When Y2Sc3P3 (space group C2/m) is calculated with r2SCAN+rVV10 (remark: the magnetic order is undecided), the maximum on-site magnetic moment is 0.09 μB, the μ_0M_s is 0.02 T and the unsigned degree of spin polarisation at E$_F$ is 13 %.
We ran DFT-r2SCAN on TiNbCrMnNi (space group No. 129) and found that its maximum on-site magnetic moment is 2.61 μB, its μ_0M_s is 0.00 T and its unsigned degree of spin polarisation at E$_F$ is 0.00 %.
When YNi$_2$C$_2$ (space group No. 6) is calculated with DFT-r2SCAN (remark: the magnetic order is undecided), the maximum on-site magnetic moment is 0.89 μB, the μ_0M_s is 0.11 T, the unsigned degree of spin polarisation at E$_F$ is 27 % and the energy advantage of parallel spin alignment over the best alternative arrangement is 0.0 meV per magnetic atom.
We ran DFT-r2SCAN on Nb$_2$MnCoSi$_2$ (space group No. 26) and found that its maximum on-site magnetic moment is 2.91 μB, its μ_0M_s is 0.00 T, its unsigned degree of spin polarisation at E$_F$ is 0.00 % and its energy advantage of parallel spin alignment over the best alternative arrangement is -32 meV per magnetic atom.
We ran DFT-r2SCAN on the copper rhodium titanium oxide Cu2RhTiO6 (space group P21, #4) and found that its maximum on-site magnetic moment is 0.60 μB, its μ_0M_s is 0.02 T, its unsigned degree of spin polarisation at E$_F$ is 9 % and its energy advantage of parallel spin alignment over the best alternative arrangement is -41 meV per magnetic atom.
When Co$_2$B$_6$O$_9$ClF$_2$(NO$_3$) (space group No. 146) is calculated with r2SCAN+U+rVV10 (remark: the magnetic order is undecided), the maximum on-site magnetic moment is 2.65 μB, the μ_0M_s is 0.28 T and the energy advantage of parallel spin alignment over the best alternative arrangement is 0.0 meV per magnetic atom.
When CuHgO$_2$ (space group No. 14) is calculated with r2SCAN+rVV10, the maximum on-site magnetic moment is 0.60 μB, the μ_0M_s is 0.00 T and the energy advantage of parallel spin alignment over the best alternative arrangement is -23.4 meV per magnetic atom.
When BaFeCo$_8$Si$_4$ (space group No. 140) is calculated with DFT-r2SCAN, the maximum on-site magnetic moment is 2.63 μB, the μ_0M_s is 0.77 T, the unsigned degree of spin polarisation at E$_F$ is 37 % and the energy advantage of parallel spin alignment over the best alternative arrangement is 26 meV per magnetic atom.
When La$_2$HfO$_4$ (space group No. 156) is calculated with DFT-r2SCAN (remark: the magnetic order is undecided), the maximum on-site magnetic moment is 0.22 μB, the μ_0M_s is 0.05 T and the unsigned degree of spin polarisation at E$_F$ is 98 %.
We ran DFT-r2SCAN on Rh$_5$AuC$_4$ (space group No. 143) (remark: the magnetic order is undecided) and found that its maximum on-site magnetic moment is 0.85 μB, its μ_0M_s is 0.04 T and its unsigned degree of spin polarisation at E$_F$ is 0.00 %.
When Ti$_2$W$_8$Fe$_5$ (space group No. 136) is calculated with DFT-PBEsol, the maximum on-site magnetic moment is 1.05 μB, the μ_0M_s is 0.00 T, the unsigned degree of spin polarisation at E$_F$ is 0.00 % and the energy advantage of parallel spin alignment over the best alternative arrangement is -8 meV per magnetic atom.
When Cu$_3$Be$_2$O$_5$ (space group No. 131) is calculated with r2SCAN+U, the maximum on-site magnetic moment is 0.65 μB, the μ_0M_s is 0.00 T and the energy advantage of parallel spin alignment over the best alternative arrangement is -16 meV per magnetic atom.
We ran r2SCAN+U+rVV10 on FeNbO$_2$F$_4$ (space group No. 65) and found that its maximum on-site magnetic moment is 4.07 μB, its μ_0M_s is 0.00 T and its energy advantage of parallel spin alignment over the best alternative arrangement is -19 meV per magnetic atom.
We ran DFT-r2SCAN on Ba$_2$SnMo$_2$N$_4$ (space group No. 71) and found that its maximum on-site magnetic moment is 0.17 μB, its μ_0M_s is 0.00 T, its unsigned degree of spin polarisation at E$_F$ is 0.00 % and its energy advantage of parallel spin alignment over the best alternative arrangement is -14 meV per magnetic atom.
We ran DFT-r2SCAN on Sc$_2$Fe$_3$Co (space group No. 194) and found that its maximum on-site magnetic moment is 2.64 μB, its μ_0M_s is 0.92 T, its unsigned degree of spin polarisation at E$_F$ is 7 % and its energy advantage of parallel spin alignment over the best alternative arrangement is 147 meV per magnetic atom.
When tetragonal spinel FeCr$_2$O$_4$ is calculated with r2SCAN+U, the maximum on-site magnetic moment is 3.32 μB, the μ_0M_s is 0.31 T and the energy advantage of parallel spin alignment over the best alternative arrangement is -38 meV per magnetic atom. Experimentally, FeCr2O4 (phase not stated) has a saturation moment per atom of 0.12 μB (4.2 K, measured at 10 kOe).
We ran DFT-r2SCAN on Mg$_3$RuO$_5$ (space group No. 9) and found that its maximum on-site magnetic moment is 0.97 μB, its μ_0M_s is 0.00 T and its energy advantage of parallel spin alignment over the best alternative arrangement is -38.2 meV per magnetic atom.
When Hf$_2$NbO$_6$ (space group No. 194) is calculated with DFT-r2SCAN (remark: the magnetic order is undecided), the maximum on-site magnetic moment is 0.56 μB, the μ_0M_s is 0.10 T, the unsigned degree of spin polarisation at E$_F$ is 100 % and the energy advantage of parallel spin alignment over the best alternative arrangement is 0.0 meV per magnetic atom.
When ZnCrF$_4$ (space group No. 14) is calculated with r2SCAN+U (remark: the magnetic order is undecided), the maximum on-site magnetic moment is 3.14 μB, the μ_0M_s is 0.63 T and the energy advantage of parallel spin alignment over the best alternative arrangement is 0.0 meV per magnetic atom.
When CrTiO$_4$ (space group No. 33) is calculated with r2SCAN+U, the maximum on-site magnetic moment is 1.83 μB, the μ_0M_s is 0.39 T and the energy advantage of parallel spin alignment over the best alternative arrangement is 16 meV per magnetic atom.
When VF$_4$ (space group No. 14) is calculated with DFT-r2SCAN, the maximum on-site magnetic moment is 0.74 μB, the μ_0M_s is 0.00 T and the energy advantage of parallel spin alignment over the best alternative arrangement is -10 meV per magnetic atom.
When BaSr$_2$Tc$_2$O$_7$ (space group No. 139) is calculated with DFT-r2SCAN, the maximum on-site magnetic moment is 1.49 μB, the μ_0M_s is 0.00 T and the energy advantage of parallel spin alignment over the best alternative arrangement is -350 meV per magnetic atom.
We ran r2SCAN+rVV10 on CuRu$_2$OI$_6$ (space group No. 13) (remark: the magnetic order is undecided) and found that its maximum on-site magnetic moment is 0.66 μB, its μ_0M_s is 0.03 T and its unsigned degree of spin polarisation at E$_F$ is 38 %.
When MnFeO(PO$_4$) (space group No. 91) is calculated with r2SCAN+U, the maximum on-site magnetic moment is 4.14 μB, the μ_0M_s is 0.00 T and the energy advantage of parallel spin alignment over the best alternative arrangement is -133.8 meV per magnetic atom.
We ran DFT-r2SCAN on Y6Co3Ni (space group Cm) and found that its maximum on-site magnetic moment is 1.40 μB, its μ_0M_s is 0.00 T, its unsigned degree of spin polarisation at E$_F$ is 0.00 % and its energy advantage of parallel spin alignment over the best alternative arrangement is -30 meV per magnetic atom.
We ran r2SCAN+U on Li$_2$FeF$_4$ (space group No. 55) (remark: the magnetic order is undecided) and found that its maximum on-site magnetic moment is 3.43 μB, its μ_0M_s is 0.62 T and its energy advantage of parallel spin alignment over the best alternative arrangement is 0.0 meV per magnetic atom.
When Fe$_2$AlB$_2$ (space group No. 55) is calculated with DFT-r2SCAN, the maximum on-site magnetic moment is 1.58 μB, the μ_0M_s is 0.78 T, the unsigned degree of spin polarisation at E$_F$ is 71 % and the energy advantage of parallel spin alignment over the best alternative arrangement is 15 meV per magnetic atom. In the lab, Fe2AlB2 (orthorhombic Fe2AlB2 type, Cmmm) shows an ordered moment of 1.4 μB (for Fe, neutron powder diffraction). In the lab, FeAl0.5B (alloy, Cmmm) shows a saturation moment per atom of 0.488 μB (5 K, SQUID saturation magnetization).
We ran DFT-r2SCAN on FePd$_2$Ge$_3$ (space group No. 62) and found that its maximum on-site magnetic moment is 2.02 μB and its energy advantage of parallel spin alignment over the best alternative arrangement is -67 meV per magnetic atom.
We ran r2SCAN+U on Cu3MgSi4O12 (space group Pmna) (remark: the magnetic order is undecided) and found that its maximum on-site magnetic moment is 0.74 μB, its μ_0M_s is 0.00 T and its energy advantage of parallel spin alignment over the best alternative arrangement is -2 meV per magnetic atom.
When NaCr$_3$O$_8$ (space group No. 14) is calculated with r2SCAN+U, the maximum on-site magnetic moment is 2.36 μB, the μ_0M_s is 0.00 T and the energy advantage of parallel spin alignment over the best alternative arrangement is -9.8 meV per magnetic atom.
When Ni$_2$MoO$_6$ (space group No. 182) is calculated with r2SCAN+U, the maximum on-site magnetic moment is 1.66 μB, the μ_0M_s is 0.20 T and the energy advantage of parallel spin alignment over the best alternative arrangement is 216 meV per magnetic atom.
When KTiCd$_5$ (space group No. 129) is calculated with DFT-r2SCAN (remark: the magnetic order is undecided), the maximum on-site magnetic moment is 1.05 μB, the μ_0M_s is 0.00 T, the unsigned degree of spin polarisation at E$_F$ is 0.00 % and the energy advantage of parallel spin alignment over the best alternative arrangement is -3 meV per magnetic atom.